DFT results

PBEsol run on AsLiMg in P4/nmm, #129 finished: compression modulus = 53 GPa
PBEsol run on wurtzite MgS in P63mc, #186 finished: compression modulus = 58 GPa [measured: MgS (Fm-3m): bulk modulus 78.9 GPa]
PBE run on Mg3Cd3S5Se in P3m1 finished: compression modulus = 53 GPa
SevenNet-l3i5 (machine-learned potential) run on AlGaHg2O4 in P-3m1, #164 finished: compression modulus = 128 GPa
PBE run on CuO2Zn in P-4m2, #115 finished: compression modulus = 131 GPa
MACE-MPA-0 (machine-learned potential) run on CoIrSi4 in R-3m, #166 finished: compression modulus = 175 GPa
PET-MAD-S 1.6 (machine-learned potential) run on ordered Sc0.8Ga0.2N in C2/m, #12 finished: compression modulus = 203 GPa
PBE+D3(BJ) run on BCT-OZn finished: compression modulus = 125 GPa [measured: OZn (hexagonal, P63mc): bulk modulus 143.5 GPa (single crystal, 293 K, Reuss value from single-crystal elastic constants)]
PET-MAD-S 1.6+D3(BJ) (machine-learned potential) run on wurtzite BN finished: compression modulus = 369 GPa [measured: bulk modulus 400 GPa (wurtzite, 300 K)]
MACE-MPA-0 (machine-learned potential) run on As2ScY in P4/mmm, #123 finished: compression modulus = 79 GPa
MEAM (force field) run on Fe3Mn in Pm-3m, #221 finished: compression modulus = 164 GPa
revPBE run on 3C-Ag finished: compression modulus = 78 GPa [measured: bulk modulus 101 GPa]
MACE-MPA-0 (machine-learned potential) run on Hf2Ta3V2C7 in R3m finished: compression modulus = 316 GPa
GFN1-xTB (tight binding) run on Al3As2P in Imm2, #44 finished: compression modulus = 68 GPa
PET-MAD-S 1.6 (machine-learned potential) run on AuGaTe2 in C2/m, #12 (remark: doubtful: it relaxed to a cell whose proportions differ from the given one's by over 8%) finished: compression modulus = 41 GPa
MACE-MPA-0 (machine-learned potential) run on Cr3O8W in Cmmm, #65 finished: compression modulus = 188 GPa
MACE-MPA-0 (machine-learned potential) run on Mn2CoCuSb2 in P-4m2 finished: compression modulus = 86 GPa
PBE run on Cu2ScGaO4 in P-3m1 finished: compression modulus = 137 GPa
r2SCAN+D3(BJ)-ATM run on Ba4KOSb3 in I4/mcm, #140 finished: compression modulus = 29 GPa
SevenNet-l3i5 (machine-learned potential) run on Cs4F12NbPt in P-3m1, #164 finished: compression modulus = 11 GPa
PBEsol run on L12 NiAu3 in Pm-3m finished: compression modulus = 183 GPa
MACE-MPA-0 (machine-learned potential) run on GaInPSb in Pmm2, #25 finished: compression modulus = 53 GPa
PBE run on C3GePb4 in P-43m, #215 finished: compression modulus = 61 GPa
PET-MAD-S 1.6 (machine-learned potential) run on Nb4CAs3 in P3m1 finished: compression modulus = 177 GPa
SevenNet-0 (machine-learned potential) run on NaH6SeO6F in R3 finished: compression modulus = 35 GPa
PBEsol run on CoGe in P63/mmc, #194 finished: compression modulus = 176 GPa
PET-OMat-S (machine-learned potential) run on As2MnO6 in P-31m, #162 finished: compression modulus = 130 GPa
rev-vdW-DF2 run on BiSbTe3 in R3m, #160 finished: compression modulus = 35 GPa
PBEsol run on LiS2Sc in P-6m2, #187 finished: compression modulus = 64 GPa
MACE-MPA-0 (machine-learned potential) run on HgZnSTe in R3m finished: compression modulus = 37 GPa
PBEsol run on 6H-SiC in P63mc, started as P63mc finished: compression modulus = 223 GPa [measured: bulk modulus 226 GPa (6H polytype, single crystal, 300 K, single-crystal XRD in diamond anvil cell)]
PET-OMat-S (machine-learned potential) run on Ge3Ni6Si3Ti in P-6m2, #187 finished: compression modulus = 157 GPa